(001) monoclinic GeSiSe3 surface (space group C2/m, no. 12) by r2SCAN+D4 -> ionization energy 5.20 eV
trigonal CsTi9B12Sb6 (space group P-31m, no. 162) by r2SCAN meta-GGA -> theoretical density 5.33 g/cc, energy relative to competing phases 78 meV per atom, cohesive energy per atom 5.54 eV per atom, Fermi-level density of states 0.40 per eV per atom
TaSe2 (space group C2/m) by r2SCAN+rVV10 -> volume 22.1 Å^3/atom [observed: TaSe2 (P63/mmc): volume = 21.75 Å³/atom (diffraction)]
orthorhombic CaSnTeO6 (space group Pna21, no. 33) by HSE06 hybrid DFT -> calculated E_g 3.86 eV
Mn7SiSb2 (space group I4mm) by r2SCAN meta-GGA -> formation energy from the elements -0.18 eV per atom
tetragonal CdZnTe2 (space group I-42d, no. 122) by HSE06+D3 -> calculated smallest valence-to-conduction band separation at the same k-point 2.00 eV, calculated E_g^SOC 1.70 eV, theoretical density 5.93 g/cc, energy relative to competing phases 4 meV per atom
(0001) AlB2-type LuB2 surface by r2SCAN meta-GGA -> work function 3.34 eV
orthorhombic Ni5Be6 (space group Immm, no. 71) by r2SCAN meta-GGA -> elastic shear modulus 92 GPa, Young's modulus of elasticity 234 GPa
hexagonal Ca7GdF16 (space group P-6m2, no. 187) by r2SCAN meta-GGA (remark: the magnetic order is undecided) -> site magnetic moment (max.) 6.40 μB, saturation magnetisation μ_0M_s 0.26 T, absolute value of the spin polarization at E_F 79 %
tetragonal LaRuAl4Si2 (space group P4/mmm, no. 123) by r2SCAN meta-GGA -> magnetic moment 0.00 μB per atom
rhombohedral Mg3In2Cl8 (space group R-3m, no. 166) by r2SCAN+rVV10 -> magnetic moment 0.00 μB per atom
tetragonal In2GaAs3 (space group I-4m2, no. 119) by r2SCAN meta-GGA -> elastic shear modulus 33 GPa, Young's modulus of elasticity 84 GPa